Calculations on the (100) surface of CsLiMgS2 (I-4m2) (6.2 Å film) with HSEsol yield a calculated direct gap Eg,dir of 2.550 eV.
With TASK, we obtain for the (10-11) surface of MgBe2N2 (P-3m1) (6.8 Å film) (remark: doubtful) a calculated direct gap Eg,dir of 3.710 eV.
Calculations on a free-standing 2D crystal of Te2Se (P6_3mc, #186) (N = 2 layers) with rVV10 yield a calculated direct gap Eg,dir of 0.690 eV.
With HSE06, we obtain for the (11-20) face of SnGe4SSe4 (R3m, #160) (3.9 Å thick layer) a calculated direct gap Eg,dir of 1.585 eV.
Calculations on a sheet of HfZrS2Se2 (Cm) (1 layer) with sX-LDA yield a calculated direct gap Eg,dir of 1.177 eV.
With HSE06+D3, we obtain for a sheet of InGa5Se2S4 (Cm) (2 layers) a calculated direct gap Eg,dir of 2.569 eV.
Calculations on the (010) face of intermetallic BaCaSn (Pnma, #62) (10.5 Å thick layer) with r2SCAN yield a calculated direct gap Eg,dir of 0.642 eV.
With HISS, we obtain for a sheet of Cu2ZrS3 (P21/m) (2 layers) (remark: doubtful: the cells may differ in a second way, such as a distortion that only some of them made, so their differences needn't come from the stated change) a calculated direct gap Eg,dir of 1.761 eV.
Calculations on Cd2ZnSe3 (P31m) with HISS yield a calculated direct gap Eg,dir of 2.098 eV. When Cd2ZnSe3 (alloy, P63mc) is measured, the band gap is 1.99 eV (295 K, photoluminescence).
With HISS+SOC, we obtain for a free-standing 2D crystal of Na2H6PtO6 (P-3, #147) (N = 2 layers) a calculated direct gap Eg,dir of 5.773 eV.
With HSE06, we obtain for Bi3SbSe6 (P2_1/m, #11) a calculated direct gap Eg,dir of 1.247 eV.
Calculations on the (110) face of rubidium silver telluride RbAg3Te2 (C2/m, #12) (13.0 Å thick layer) with HISS+SOC yield a calculated direct gap Eg,dir of 1.602 eV.
Calculations on Cu2ZnGeS2Se2 (Pmn2_1, #31) with HSE06 yield a calculated direct gap Eg,dir of 1.498 eV. In the lab, Cu2ZnGeS2Se2 (alloy, I-4) shows a band gap of 1.69 eV (film, external quantum efficiency edge).
With HISS, we obtain for the (100) face of zinc tantalate (Imm2, #44) (11.3 Å thick layer) a calculated direct gap Eg,dir of 5.976 eV. As measured, bulk ZnTa2O6 (Pbcn) has a band gap of 4.36 eV.
With HSE06, we obtain for the (100) face of beryllium zinc tin arsenide BeZnSn2As4 (I-4, #82) (11.4 Å thick layer) a calculated direct gap Eg,dir of 1.387 eV.
With HSE06+D3(BJ), we obtain for a free-standing 2D crystal of lanthanum iodide (Cmcm, #63) (N = 3 layers) a calculated direct gap Eg,dir of 2.778 eV.